DFT results

A sheet of AuF (on the lattice of TlF) was studied in PBEsol, where its ionization energy equals 6.98 eV.

Within PBEsol+D3, wurtzite zinc telluride in P6_3mc is found to have a mean electron mass of 0.09 m_e. Experiment gives ZnTe (F-43m) an electron mass of 0.124 m_e.

Sb4N6S in Pnnm was studied in HSE06, where its calculated smallest direct gap equals 1.770 eV, its shear modulus (Hill average) equals 20.46 GPa, its Young's modulus (Hill average) equals 53.18 GPa, its Poisson's ratio (Hill average) equals 0.299, its longitudinal speed of sound in a polycrystal equals 4.129 km/s and its transverse speed of sound in a polycrystal equals 2.209 km/s.

Within r2SCAN, Sr4CaZn in P4/mmm is found to have a volume of 44.5 Å³/atom.

half-Heusler TiPtSn in F-43m was studied in MACE-MPA-0 (machine-learned potential), where its shear modulus (Hill average) equals 48.28 GPa, its Young's modulus (Hill average) equals 129.1 GPa, its elastic constant C11 equals 183.0 GPa, its elastic constant C12 equals 105.8 GPa, its elastic constant C44 equals 56.05 GPa and its Poisson's ratio (Hill average) equals 0.337.

BaSrGeS4 in P2_1/m (uniaxial ε_[100] = -2.4%, ε⊥ = 0) was studied in MACE-MPA-0 (machine-learned potential), where its energy relative to the unstrained cell equals 3.027 meV/atom and its uniaxial stress, positive in tension equals -1.485 GPa.

Ru2Co4Ni in R3m was studied in PBEsol, where its volume equals 11.4 Å³/atom.

CaNbNO2 in I4/mcm was studied in r2SCAN, where its energy of formation equals -2.54 eV/atom.

Within PET-OMat-S (machine-learned potential), ZnSb2O6 (zinc antimonate) in P-31m is found to have a shear modulus (Hill average) of 48.70 GPa, a Young's modulus (Hill average) of 128.5 GPa, an elastic constant C11 of 263.0 GPa, an elastic constant C12 of 128.0 GPa, an elastic constant C13 of 56.38 GPa and an elastic constant C33 of 142.8 GPa.

Sr5Bi2OSe in P4/mmm was studied in SG4, where its volume equals 31.4 Å³/atom.

Sc3SbIn2F14 in Imm2 was studied in PBEsol, where its median energy of the optical transitions equals 7.458 eV and its hole mass (harmonic mean over directions) equals 1.459 m_e.

zinc-blende SiGe in F-43m was studied in PET-OMat-S (machine-learned potential), where its volume equals 22.0 Å³/atom.

Within PBEsol, CsHTe in P21/m (at 0.5 GPa) is found to have a longest distance from H to its first shell of neighbours of 1.686 Å and a change in volume of -10.14 %.

Within PBEsol, K2ScTlCl6 in R3 (R3 site ordering, fraction of unlike pairs = 20%) is found to have an energy of formation of -1.88 eV/atom.

Within PBEsol, RuCo2NiAl2 in P3m1 (pressure: 2.5 GPa) is found to have a calculated band gap of 0.00 eV.

Within HSE06, Gd6As2P3Te in C2/m is found to have a net moment of 3.53 μB/atom.

Ca2TaTiO6 in R3 (fixed Ca2TaPbO6 cell) was studied in PBEsol, where its net moment equals 0.10 μB/atom.

Within PET-OMat-S (machine-learned potential), Cs3RbSn4Bi4 in Cm (uniaxially strained by -4.5% along [001]) is found to have an energy relative to the unstrained cell of 4.770 meV/atom and a uniaxial stress, positive in tension of -0.787 GPa.

Cr2VNb2N5 in P-1 (P-1 ordered phase) was studied in PBEsol+DMFT, where its largest lasting moment of a d shell in the paramagnet equals 2.656 μB and its largest instantaneous moment of a d shell equals 2.921 μB.

Zr8Rh in I4/mmm was studied in r2SCAN, where its energy of formation equals -0.11 eV/atom.

Within r2SCAN, Zr2CoN2 in I4/mmm is found to have a volume of 12.0 Å³/atom.

Within r2SCAN, Sb2SSe2 in Cc (remark: doubtful: it relaxed to a cell whose proportions differ from the given one's by over 8%) is found to have a calculated smallest direct gap of 1.797 eV. As measured, Sb2SSe2 (alloy, Pnma) has a band gap of 1.25 eV (nanostructure, optical absorption).

Cu2HgPbS3Se in Cm was studied in PBEsol, where its volume equals 22.5 Å³/atom.

Within r²SCANh, Pb2SnZnSe4 in Pm (fixed Pb2SnZnS4 cell) is found to have a calculated band gap of 1.29 eV.